Q: What does PET-MAD-S 1.6 (machine-learned potential) give for In4GaYN6 [Cm]?
A: The lowest optical phonon at the zone centre (negative if imaginary) is 97.30 cm⁻¹.

Task: estimate the PBE0 result for Li2VNbO6 [R-3] (keeping the Li2TaNbO6 lattice) (remark: doubtful: a control may not isolate what it is meant to, or may not be quite as described).
Answer: calculated smallest direct gap 3.227 eV

Task: estimate the DFT-PBEsol result for CuO [P42/mmc].
Answer: volume 10.7 Å³/atom
Experiment gives CuO (C2/c) a volume of 10.13 Å³/atom (diffraction).

Q: What does DFT-PBE give for ordered Sc0.5In0.5N [R-3m] ((0001) in-plane biaxial strain of +0.5%)?
A: The calculated band gap is 1.06 eV.

Task: estimate the r²SCAN+D3(BJ) result for In3Ga5Se6S2 [P3m1] ((0001) in-plane biaxial strain of +2%).
Answer: lattice constant a 3.884 Å, lattice constant c 32.20 Å, density 4.860 g/cm³, mean distance to the nearest neighbour 2.509 Å, shortest distance from In to its first shell of neighbours 2.522 Å and longest distance from In to its first shell of neighbours 2.785 Å

Task: estimate the DFT-PBEsol result for CuMnO2 [P-1].
Answer: volume 11.2 Å³/atom
In the lab, CuMnO2 (C2/m) shows a volume of 11.38 Å³/atom (diffraction).

Q: What does DFT (LDA) give for a sheet of ScGeBiTe4 (remark: doubtful)?
A: The ionization potential is 5.95 eV.

Q: What does DFT-PBEsol give for BeS2 [Cccm] ((001) in-plane biaxial strain of +3%) (remark: doubtful)?
A: The static dielectric constant is 8.4.

Q: What does DFT-PBE give for CrFeCN [P3m1] ((0001) in-plane biaxial strain of -2.4%)?
A: The magnetic moment is 0.47 μB/atom.

Task: estimate the PET-OMat-S (machine-learned potential) result for Mn3Co3Pt2 [P4mm] (uniaxial strain ∥ [110]: -1.2%) (remark: not the ground state).
Answer: volume 13.1 Å³/atom

Q: What does rev-vdW-DF2 give for W4S4Se3Te [Pm]?
A: The hole mass (harmonic mean over directions) is 0.884 m_e.

Task: estimate the GLLB-SC result for SbBN2 [P-3m1] (remark: doubtful).
Answer: electron effective mass 0.64 m_e

Q: What does DFT-PBEsol give for HfWO5 [Pm] ((001) in-plane biaxial strain of -1%)?
A: The lattice constant a is 3.836 Å, the lattice constant b is 3.757 Å, the lattice constant c is 6.576 Å, the density is 7.833 g/cm³, the mean distance to the nearest neighbour is 1.892 Å and the shortest distance from O to its first shell of neighbours is 1.790 Å.

Q: What does DFT-PBEsol give for InAlAsP [Pmm2]?
A: The volume is 24.0 Å³/atom.

Q: What does DFT-PBE give for Co3NiSi8 [Pmmm] (+4.5% uniaxial strain along [100]) (remark: doubtful)?
A: The energy relative to the unstrained cell is 16.09 meV/atom.

Q: What does DFT-r2SCAN give for Sn3PbSeS3 [P4/mmm]?
A: The volume is 25.8 Å³/atom.